Simulation summary

Task: estimate the PBEsol result for monoclinic RuNi₃Si₄ (ruthenium nickel silicide) (space group Pm).
Answer: D(E) averaged from about 0.2 eV below to about 0.2 eV above EF 0.217 states/eV per atom

Task: estimate the rVV10 result for trigonal B₂Al₄N₃Sb₃ (space group P3m1).
Answer: atomic volume 16.8 Å^3/atom

Task: estimate the PBE result for orthorhombic tantala (space group Pmmn) ((001) biaxial strain, ε = -1.5%).
Answer: E(ε) − E(0) 10.13 meV per atom and mean biaxial stress (tension positive) -7.163 GPa

Task: estimate the PBE result for rhombohedral Li₂SnTeO₆ (space group R3).
Answer: static relative permittivity 14.9

Task: estimate the r2SCAN result for tetragonal intermetallic Fe₃Mn₄Pt (space group I4/mmm).
Answer: theoretical band gap 0.00 eV

Q: What does PBE give for tetragonal W₄PBr (space group P4mm)?
A: The D(E) averaged from about 0.2 eV below to about 0.2 eV above EF is 0.664 states/eV per atom.

Task: estimate the HSE06@PBE result for CaAl2ZrO6 (space group P4/mmm) (on the lattice of SrAl2ZrO6).
Answer: theoretical band gap 3.60 eV

Q: What does r2SCAN give for orthorhombic BaPbSn₂O₆ (barium lead tin oxide) (space group Amm2) ((001) biaxial strain, ε = -1%) (remark: doubtful)?
A: The directional harmonic mean hole mass ⟨1/mh*⟩⁻¹ is 1.407 m_e.

Q: What does rSCAN give for ScGaP2 (space group P3m1) (remark: doubtful: it includes the strain energy of another functional's geometry)?
A: The formation enthalpy is -0.80 eV/atom.

Task: estimate the rSCAN result for TaSbO5 (space group I4mm) (remark: doubtful).
Answer: directional harmonic mean hole mass ⟨1/mh*⟩⁻¹ 1.479 m_e

Q: What does PBEsol give for Pb2O3 (space group P21/c)?
A: The atomic volume is 15.4 Å^3/atom.
In experiments on it, the volume is 15.28 Å³/atom (diffraction).

Task: estimate the PET-MAD-S 1.6 (machine-learned potential) result for orthorhombic zirconium titanate (space group Pmma) ((001) biaxial strain, ε = -1.5%).
Answer: atomic volume 12.7 Å^3/atom